Task: estimate the HSEsol result for Li₂TiO₃ (lithium titanium oxide) [No. 15].
Answer: calculated bandgap energy 4.0 eV

Task: estimate the r²SCAN result for the Zr-Zn-Ga compound Zr₅Zn₄Ga [No. 123].
Answer: calculated bandgap energy 0.0 eV

Task: estimate the MVS result for the Mn-Zn compound MnZn₁₂ [No. 204].
Answer: calculated bandgap energy 0.0 eV

Q: What does HSE03 give for Ir3Pt [R-3m]?
A: The calculated bandgap energy is 0.0 eV.

Task: estimate the LDA result for the (010) surface of In₃NAsSb [No. 8] (6.1 Å film).
Answer: calculated bandgap energy 0.5 eV

Task: estimate the PBEsol result for the (001) surface of Ba-In-Ir-Sn compound BaIn₂Ir₄Sn₄ [No. 121] (9.6 Å film).
Answer: calculated bandgap energy 0.0 eV

Q: What does HSE06 give for a film, in (111) orientation, of Fr₂PtI₆ (francium platinum iodide) (about 13 Å thick (on the ordered crystal's own axes), with Cs for the outermost Fr)?
A: The calculated bandgap energy is 1.6 eV.

Task: estimate the r²SCAN result for Li2CdSiSe2STe [Cm].
Answer: calculated bandgap energy 2.1 eV

Q: What does HSE06 give for the (112̄0) surface of SrTe (strontium telluride) [No. 194] (11.5 Å film)?
A: The calculated bandgap energy is 2.6 eV.
When bulk SrTe (Fm-3m) is measured, the smallest direct gap is 3.6 eV (optical spectroscopy).

Q: What does r²SCAN give for the (100) surface of BaFeRhAs₂ (barium iron rhodium arsenide) [No. 119] (7.9 Å film)?
A: The calculated bandgap energy is 0.0 eV.

Q: What does r²SCAN give for Ba₂SrRuSb₂O₆ [No. 164]?
A: The calculated bandgap energy is 0.0 eV.

Q: What does r²SCAN give for LiCu2TaSe4 [P-42m]?
A: The calculated bandgap energy is 1.7 eV.

Task: estimate the HSE06 result for the (100) surface of RbNa₂H₃ (rubidium sodium hydride) [No. 71] (7.6 Å film).
Answer: calculated bandgap energy 3.6 eV

Q: What does MVS give for Sr₂AlGaP₄O₁₆ [No. 12]?
A: The calculated bandgap energy is 0.0 eV.

Q: What does HSE12 give for Bi₂Sb₄Se₉ [No. 2]?
A: The calculated bandgap energy is 0.7 eV.

Q: What does HSE12 give for the (112̄0) surface of CsKZn₂As₂ (cesium potassium zinc arsenide) [No. 164] (6.3 Å film)?
A: The calculated bandgap energy is 1.8 eV.

Task: estimate the HSE06 result for Bi₄Se₃O₄ [No. 38].
Answer: calculated bandgap energy 1.3 eV

Q: What does r²SCAN give for the (100) surface of CrMnSb2O8 [Cmmm] (9.6 Å film) (remark: not the ground state; doubtful)?
A: The calculated bandgap energy is 0.0 eV.

Q: What does rev-vdW-DF2 give for the (101) surface of Ti-In-Al compound Ti₃InAl₂ [No. 123] (8.4 Å film)?
A: The calculated bandgap energy is 0.0 eV.

Task: estimate the HSE06 result for ScCuO₂ (scandium copper oxide) [No. 63].
Answer: calculated bandgap energy 3.7 eV
As measured, ScCuO2 (phase not stated) has a band gap of 3.5 eV.

Task: estimate the PBEsol result for Co₆ZnCd₂Si₃ (cobalt zinc cadmium silicide) [No. 65] (remark: doubtful: it relaxed to a cell whose proportions differ from the given one's by over 8%).
Answer: calculated bandgap energy 0.0 eV

Task: estimate the PBEsol result for a film, in (001) orientation, of Ag₄SnSe₅ (silver tin selenide) (about 8 Å thick).
Answer: calculated bandgap energy 0.0 eV

Q: What does PBEsol give for NaLi₃Be₄Sb₄ (sodium lithium beryllium antimonide) [No. 107]?
A: The calculated bandgap energy is 0.7 eV.

Task: estimate the HSE06 result for the (110) surface of Ti-Ta compound TiTa₂ [No. 139] (11.6 Å film).
Answer: calculated bandgap energy 0.0 eV